Calculated properties

rhombohedral BaTiO3 (space group R3m), neutral missing Ba atom (v_Ba), biaxially strained by -1.6% in the (0001) plane, cell of 35 atoms by DFT (PBE) -> net spin magnetisation per cell 2 μ_B, maximum spin magnetic moment on a single atom 0.114 μ_B
IrPd (space group R-3m), (11-20) surface plane, t_film = 8.2 Å by DFT (PBE) -> calculated energy band gap 0.00 eV
ZnSnO3 (space group R32), Ag atom occupying a Zn lattice site (Ag_Zn), 12.5% Ag doping by PBE+D3(BJ) -> net spin magnetisation per cell 1.058 μ_B, maximum spin magnetic moment on a single atom 0.418 μ_B
WMoS2O2, sheet by DFT (PBEsol) -> mean nearest-neighbour distance 2.137 Å, vertical distance between the top and bottom atoms 3.364 Å, a 2.970 Å, b lattice parameter 5.077 Å, mean nearest-neighbour (NN) distance of oxygen for a coordination number of 3 2.043 Å, mean nearest-neighbour (NN) distance of sulfur for a coordination number of 3 2.394 Å
wurtzite CdS (space group P63mc), (11-20) surface, 10.3 Å film by DFT (r2SCAN) -> ionization potential 6.32 eV; vs observed: CdS (P63mc): ionisation energy = 7.26 eV (photoemission)
Bi2Te3 (space group R-3m), isolated sheet, 3 monolayers by HSE06+D3(BJ) -> electron affinity χ 4.39 eV; vs observed: Bi2Te3 (R-3m): electron affinity = 5.2 eV
TaWMo3P5 (space group P3m1), As substituting for P (site 4 of 5), 1 in 20 by DFT-LDA -> a 3.209 Å, length of lattice vector c 15.99 Å, average distance from the dopant site to its 6 nearest neighbors 2.520 Å, volume change per atom 0.555 %
In4SeS3 (space group R3m) by MACE-MPA-0+D3(BJ) (machine-learned potential) -> V/N 27.9 Å^3/atom
NbW (space group Cmmm), (010) surface plane, t_film = 15.9 Å by SevenNet-0 (machine-learned potential) -> surface energy γ 2.65 J/m^2
Sn2S3Se (space group C2/m), isolated sheet, 2 monolayers by r2SCAN+D3(BJ) -> mean nearest-neighbour distance 2.592 Å, vertical distance between the top and bottom atoms 9.144 Å, mean interlayer distance 5.966 Å
chalcopyrite MgSiN2 (space group I-42d), (110) surface, 6.5 Å film by TPSS -> calculated minimum direct energy gap 2.736 eV; vs observed: MgSiN2 (Pna21): smallest direct gap = 6.35 eV (film, optical transmittance)
O1-LiTiS2, (10-10) surface plane, t_film = 8.8 Å by DFT (PBE) -> density of states within about 0.2 eV of the Fermi energy 0.445 states/eV per atom
rocksalt LuN, (110) surface plane, t_film = 10.1 Å by rev-vdW-DF2 -> ionization potential 3.36 eV
K4PtPd (space group R-3m) by DFT (PBEsol) (remark: without LO-TO splitting) -> top zone-centre optical mode 120 cm⁻¹
Ge2SSe (space group Pm), As substituting for Se (site 2 of 3), 25% As by rVV10 -> calculated largest energy gap near the Fermi level 0.601 eV, calculated energy gap between occupied and unoccupied states 0.000 eV; vs observed: undoped Ge2SSe (alloy, Pnma): band gap = 1.28 eV (optical absorption)
IrAl3 (space group P63/mmc), (11-20) surface plane, t_film = 6.4 Å by DFT-LDA -> density of states within about 0.2 eV of the Fermi energy 0.336 states/eV per atom
SnGeH, isolated sheet, Cl-terminated in place of the outermost H by DFT (PBEsol) (remark: doubtful: the k-points may have missed a band edge, or a crossing of bands) -> electron affinity χ 6.20 eV
VMoNi4 (space group C2/m), (100) surface plane, t_film = 8.4 Å by DFT (PBEsol) (remark: doubtful: it includes the strain energy of another functional's geometry) -> surface energy γ 2.60 J/m^2
stishovite (SiO2) (space group P42/mnm), (110) surface, 8.9 Å film by DFT (r2SCAN) -> electron affinity χ 3.62 eV; vs observed: SiO2 (phase not stated): electron affinity = 0.9 eV
ZrTiSi2 (space group Pmn21) by DFT (PBEsol) -> V/N 15.9 Å^3/atom
AgAu11In2Sn2 (space group I4/mmm) by r2SCAN+D3(BJ) (remark: doubtful: it includes the strain energy of another functional's geometry) -> formation energy -0.06 eV per atom
CsCl, (110) surface slab, thickness of about 8 Å, with substitution of the outermost Cs by Ag by DFT (PBE) -> electron affinity χ 6.23 eV
Cd2SiGeAs4 (space group I-4), neutral missing Ge atom (v_Ge), supercell size: 32 atoms by DFT-LDA -> calculated energy gap between occupied and unoccupied states 0.000 eV
TiMoN (space group I-4m2), (100) surface plane, t_film = 4.2 Å by DFT (PBE) -> density of states within about 0.2 eV of the Fermi energy 0.711 states/eV per atom
AlBNAs (space group R3m), (11-20) surface plane, t_film = 4.9 Å by DFT (PBEsol) -> ionization potential 4.88 eV
HfNbC2 (space group P4/mmm), (110) surface plane, t_film = 9.1 Å by DFT (PBE) -> surface energy γ 1.44 J/m^2
AgCd2AlTe4 (space group Amm2), Fe atom occupying a Cd lattice site (Fe_Cd) (site 2 of 2), 25% Fe doping by DFT (r2SCAN) -> net spin magnetisation per cell 4 μ_B, maximum spin magnetic moment on a single atom 3.389 μ_B
Na2HgO2 (space group I4/mmm) by PBE+D3(BJ) -> calculated energy band gap 1.78 eV
HfZr3O8 (space group Amm2), neutral missing Zr atom (v_Zr) (site 2 of 2), supercell size: 24 atoms by DFT-LDA (remark: doubtful: the moment doesn't fit the electron count, so bands are partly filled on this k-mesh) -> net spin magnetisation per cell 2.125 μ_B, maximum spin magnetic moment on a single atom 0.522 μ_B
MgPb2Br6 (space group P-31m) by PET-MAD-S 1.6+D3(BJ) (machine-learned potential) -> elastic tensor component C44 21.14 GPa, ω_max(Γ) of the simulation cell 201.7 cm⁻¹, Hill-averaged Poisson ratio 0.325, polycrystalline longitudinal elastic wave velocity v_l 3.095 km/s, shear sound speed (polycrystalline) 1.577 km/s, Debye temperature derived from elastic moduli 165.7 K
CuPt-ordered GaAlAs2 (space group R3m) by DFT-LDA -> calculated largest energy gap near the Fermi level 0.679 eV, calculated energy gap between occupied and unoccupied states 0.679 eV
B4Sb3P (space group P-43m) by PET-OMAD-S+D3(BJ) (machine-learned potential) -> V/N 15.6 Å^3/atom